As measured, Li2 O4 W1 (C2/c) has a volume of 10.36 Å³/atom (diffraction). Calculations on Li2 O4 W1 [P2/c] with HSE yield a volume of 10.6 Å³/atom.
Calculations on Hg1 K2 O4 Si1 [I4̄] with r²SCANh yield a volume of 15.8 Å³/atom.
Calculations on CsLaHf2S6 [C2/m] with r²SCAN yield a volume of 33.3 Å³/atom.
Calculations on Al1 H5 K2 Na1 [Pmm2] with r²SCAN yield a volume of 14.8 Å³/atom.
With r²SCAN+U, we obtain for NaV2F6 [P312] a volume of 11.9 Å³/atom.
With GGA-PBE, we obtain for Li1 O2 Tl1 [I4₁/amd] a volume of 12.5 Å³/atom.
Calculations on B2 Co1 O6 Y1 [R3̄] with GGA-PBE yield a volume of 10.0 Å³/atom.
Calculations on I6 Pd1 Pt2 [P2₁/c] with r²SCAN+rVV10 yield a volume of 33.0 Å³/atom.
With r²SCAN+rVV10, we obtain for C3 Cl1 Se1 Ta3 [R3̄m] a volume of 15.2 Å³/atom.
With r²SCAN, we obtain for Al2 S4 V1 [P3m1] a volume of 19.9 Å³/atom.
Calculations on Be2 N2 Zn1 [P4̄m2] with r²SCAN yield a volume of 8.4 Å³/atom.
With r²SCAN, we obtain for Lu2Pt [Pnma] a volume of 23.1 Å³/atom.